In the lab, Cu3Pt (disordered fcc (A1), Fm-3m) shows a band gap of 0 eV (metallic, no gap).
Q: What does r²SCAN+rVV10 give for Cu3Pt (space group C2/m)?
A: The calculated band gap is 0.00 eV.

Q: What does RPBE give for a (10-10)-oriented slab of CNb2 (thickness ~8 Å, V replacing the outermost Nb atoms)?
A: The density of states within about 0.2 eV of the Fermi level is 0.742 states/eV per atom, the spin polarisation near the Fermi level is 17.59 % and the largest spin moment on one atom is 1.303 μB.

Q: What does MACE-MPA-0+D3(BJ) (machine-learned potential) give for a 2D slab of Cl2N2TiZr (space group Pmm2) (layer count 2)?
A: The cleavage energy is 0.30 J/m².

Q: What does LDA give for Cl12CsSn2Tl3 (space group P-4m2) (remark: doubtful: it includes the strain energy of another functional's geometry)?
A: The energy of mixing from Tl2SnCl6 and Cs2SnCl6 in the Fm-3m structure is 3.283 meV/atom.

Task: estimate the LDA result for Janus PtSSe (remark: doubtful).
Answer: density of states within about 0.2 eV of the Fermi level 0.178 states/eV per atom

In experiments on Sb2SnTe4 (R-3m), a = 4.296, c = 41.542 Å (powder X-ray diffraction at room temperature) and the density is 6.493 g/cm³ (trigonal, calculated from lattice parameters).
Q: What does rVV10 give for Sb2SnTe4 (space group R-3m)?
A: The lattice constant a is 4.440 Å, the lattice constant c is 41.89 Å, the density is 6.079 g/cm³, the mean distance to the nearest neighbour is 3.125 Å and the mean spacing of the layers is 13.96 Å.

Task: estimate the HSE06 result for a neutral native P interstitial in AsIn3P2 (space group I-4m2) (simulation box of 30 atoms).
Answer: calculated widest gap near the Fermi level 0.827 eV, calculated gap between filled and empty levels 0.827 eV, net spin moment of the cell 1 μB and largest spin moment on one atom 0.173 μB

Q: What does SevenNet-l3i5 (machine-learned potential) give for the (001) surface of rutile GeO2 (space group P42/mnm) (4.4 Å film)?
A: The surface energy is 2.05 J/m².